With HSEsol, we obtain for Ca2Sc6O (Fm-3m) a mean density of states in a window of roughly ±0.2 eV centred on E$_F$ of 1.123 states/eV per atom.

Calculations on V2BC (Amm2) with r2SCAN+SOC yield a mean density of states in a window of roughly ±0.2 eV centred on E$_F$ of 0.487 states/eV per atom and an avg. Fermi velocity v$_F$ of 4.078 10⁵ m/s.

With r2SCAN+rVV10, we obtain for CuGeP$_2$ (#122) (biaxial ε$_∥$ = +2%, (001) plane) a mean density of states in a window of roughly ±0.2 eV centred on E$_F$ of 0.497 states/eV per atom.

With DFT-HSE06, we obtain for Hf$_2$CS (#160) (remark: doubtful: the average over energy may be far from the value at the Fermi level itself, and can even change the other way) a mean density of states in a window of roughly ±0.2 eV centred on E$_F$ of 0.086 states/eV per atom.

With r2SCAN+SOC, we obtain for FeO (#131) (remark: not the ground state) a mean density of states in a window of roughly ±0.2 eV centred on E$_F$ of 0.519 states/eV per atom, a maximum atom-resolved spin moment of 2.002 μB and a maximum on-site orbital magnetic moment (absolute value) of 0.064 μB. Measurements on FeO (Fm-3m) find an ordered moment of 4.03 μB (for Fe, for the composition Fe₀.₉₉O, at 8 K, by neutron diffraction, on a powder).

With r2SCAN+SOC, we obtain for SrYRu2Si2 (P4mm) (on the lattice of LaYRu2Si2) a mean density of states in a window of roughly ±0.2 eV centred on E$_F$ of 0.654 states/eV per atom.

Calculations on La$_2$Ni$_2$GaAs (#187) with HSEsol yield a mean density of states in a window of roughly ±0.2 eV centred on E$_F$ of 0.525 states/eV per atom.

Calculations on Dy$_2$CN$_2$O$_2$ (#164) (same cell size and shape as La$_2$CN$_2$O$_2$) with DFT-HSE06 yield a mean density of states in a window of roughly ±0.2 eV centred on E$_F$ of 0.948 states/eV per atom, a spin polarization ratio near the Fermi energy of -100 % and a maximum atom-resolved spin moment of 4.915 μB.

Calculations on beta-Sn (#141) (uniaxial strain ∥ [100]: +1.5%) with MS-B86bl yield a mean density of states in a window of roughly ±0.2 eV centred on E$_F$ of 0.467 states/eV per atom and an avg. Fermi velocity v$_F$ of 13.01 10⁵ m/s.

With r2SCAN-L, we obtain for NbTaV (Imma) a mean density of states in a window of roughly ±0.2 eV centred on E$_F$ of 1.358 states/eV per atom.

Calculations on GaAl$_3$N$_2$Sb$_2$ (#156) with DFT-r2SCAN yield a mean density of states in a window of roughly ±0.2 eV centred on E$_F$ of 0.212 states/eV per atom.

Calculations on HfW$_2$NbSi$_4$ (#6) with r2SCAN+SOC yield a mean density of states in a window of roughly ±0.2 eV centred on E$_F$ of 0.377 states/eV per atom.

With DFT-PBEsol, we obtain for BaPtBiO$_6$ (#149) (uniaxial strain ∥ [11$\bar{2}$0]: +0.5%) a mean density of states in a window of roughly ±0.2 eV centred on E$_F$ of 0.828 states/eV per atom, a strain-induced change in total energy of 0.103 meV/atom and a σ (uniaxial, tension positive) of 0.435 GPa.

Calculations on MgSc$_2$Ti (#123) with DFT-HSE06 yield a mean density of states in a window of roughly ±0.2 eV centred on E$_F$ of 0.552 states/eV per atom and an avg. Fermi velocity v$_F$ of 3.124 10⁵ m/s.

With SOGGA, we obtain for AlB2-type CrB$_2$ (#191) a mean density of states in a window of roughly ±0.2 eV centred on E$_F$ of 0.845 states/eV per atom, an avg. Fermi velocity v$_F$ of 2.815 10⁵ m/s, a spin polarization ratio near the Fermi energy of 50.83 % and a maximum atom-resolved spin moment of 0.433 μB. Experimentally, it has an ordered moment of 0.5 μB (hexagonal C32 (AlB2-type), single crystal, for Cr, neutron scattering).

With MS2, we obtain for MgZr2Ga (P4/mmm) a mean density of states in a window of roughly ±0.2 eV centred on E$_F$ of 0.789 states/eV per atom.

With HISS, we obtain for Cd2AgZn (P4mm) a mean density of states in a window of roughly ±0.2 eV centred on E$_F$ of 0.209 states/eV per atom and an avg. Fermi velocity v$_F$ of 14.25 10⁵ m/s.

Calculations on La$_2$N (#123) with WC yield a mean density of states in a window of roughly ±0.2 eV centred on E$_F$ of 0.771 states/eV per atom and an avg. Fermi velocity v$_F$ of 4.653 10⁵ m/s.

With DFT (LDA), we obtain for Zr$_3$TiBi$_2$As$_2$ (#156) a mean density of states in a window of roughly ±0.2 eV centred on E$_F$ of 0.301 states/eV per atom.

Calculations on IrCd2 (Fm-3m) with MS0 yield a mean density of states in a window of roughly ±0.2 eV centred on E$_F$ of 0.456 states/eV per atom and an avg. Fermi velocity v$_F$ of 5.812 10⁵ m/s.

With DFT-PBEsol, we obtain for RhCd (P213) (on the lattice of RhSn) a mean density of states in a window of roughly ±0.2 eV centred on E$_F$ of 1.002 states/eV per atom.

Calculations on Mo (#72) with DFT-PBEsol yield a mean density of states in a window of roughly ±0.2 eV centred on E$_F$ of 1.063 states/eV per atom.

Calculations on Sc$_3$CuGaAl$_2$Ge$_2$ (#38) with rSCAN yield a mean density of states in a window of roughly ±0.2 eV centred on E$_F$ of 0.470 states/eV per atom.

With LAK, we obtain for Sc4InC2S (P-6m2) a mean density of states in a window of roughly ±0.2 eV centred on E$_F$ of 0.172 states/eV per atom.

Calculations on NbPdGe (P-6m2) with DFT-HSE06 yield a mean density of states in a window of roughly ±0.2 eV centred on E$_F$ of 0.561 states/eV per atom.

With DFT-PBEsol, we obtain for CaMnRhP2 (I-4m2) (+1% uniaxial strain along [100], other dimensions held) a mean density of states in a window of roughly ±0.2 eV centred on E$_F$ of 0.426 states/eV per atom, a strain-induced change in total energy of 1.310 meV/atom and a σ (uniaxial, tension positive) of 2.788 GPa.

With DFT-PBEsol, we obtain for HfZrMoPd (#99) a mean density of states in a window of roughly ±0.2 eV centred on E$_F$ of 0.657 states/eV per atom, an avg. Fermi velocity v$_F$ of 3.846 10⁵ m/s, a G$_{VRH}$ of 57.21 GPa, an E$_{Hill}$ of 153.7 GPa, an elastic tensor component C$_{11}$ of 258.3 GPa and an elastic tensor component C$_{12}$ of 129.4 GPa.

Calculations on NiCu$_4$Sn (#216) (same cell size and shape as AuCu$_4$Sn) with MS1 yield a mean density of states in a window of roughly ±0.2 eV centred on E$_F$ of 0.598 states/eV per atom.

Calculations on trigonal BaSi$_2$ (#164) (under an applied pressure of 1 GPa) with TM yield a mean density of states in a window of roughly ±0.2 eV centred on E$_F$ of 0.410 states/eV per atom and an avg. Fermi velocity v$_F$ of 5.827 10⁵ m/s.

Calculations on CaPtSiGe$_2$ (#107) (biaxial ε$_∥$ = +2.4%, (110) plane) with DFT-PBEsol yield a mean density of states in a window of roughly ±0.2 eV centred on E$_F$ of 0.323 states/eV per atom, a strain-induced change in total energy of 8.553 meV/atom and an average in-plane normal stress (+ tensile, − compressive) of 3.097 GPa.

With DFT-r2SCAN, we obtain for YSn (Cmcm) a mean density of states in a window of roughly ±0.2 eV centred on E$_F$ of 0.507 states/eV per atom and an avg. Fermi velocity v$_F$ of 4.908 10⁵ m/s.

With r2SCAN+SOC, we obtain for Hf3TiP4 (P3m1) (at 5 GPa) a mean density of states in a window of roughly ±0.2 eV centred on E$_F$ of 0.268 states/eV per atom.